Crystal, Symmetry, Functional, Result, lab value
Ca2Sn2Si3O12, I41/acd, r²SCANh, formation energy -2.77 eV per atom, -
Th3U2Pd2Pt13, P4/mmm, r²SCAN+rVV10, density 17.95 g/cm³; energy above competing phases 18 meV/atom; cohesive energy 6.97 eV/atom; states at Fermi level 0.43 per eV per atom, -
monoclinic barium bismuthate, C2/m, HSE06, calculated least direct gap 2.02 eV; density 7.97 g/cm³, BaBiO3 (orthorhombic): density = 7.88 g/cm³
Eu3Y4Rh4Te5, R-3m, PBE, density 6.94 g/cm³; energy above competing phases 34 meV/atom; cohesive energy 4.82 eV/atom; states at Fermi level 0.31 per eV per atom, -
double perovskite cesium sodium scandium chloride, -, r²SCAN+rVV10, density 3.23 g/cm³; energy above competing phases -29 meV/atom, -
NdNiGa2, Cmmm, PBE, density 7.37 g/cm³; energy above competing phases -28 meV/atom; states at Fermi level 0.63 per eV per atom, -
BaBi2, Cmcm, r²SCAN+rVV10, volume 36.7 Å³ per atom, -
Cr2H3(NH2)3, Cmm2, r²SCAN+rVV10, formation energy -0.31 eV per atom, -
Li2CuInAs2, I-42d, HSE06, calculated least direct gap 0.68 eV, -
C15b AuBe5, -, r2SCAN, volume 9.4 Å³ per atom, volume = 9.44 Å³/atom (diffraction)
Li2Ba2BeAs4, Ibam, r²SCAN+rVV10, density 4.93 g/cm³; cohesive energy 3.55 eV/atom, -
Mg3H(BH4)5, Cc, a fit to the RPA's screening (on r²SCAN's bands), inverse range of the screening 1.18 Å⁻¹, -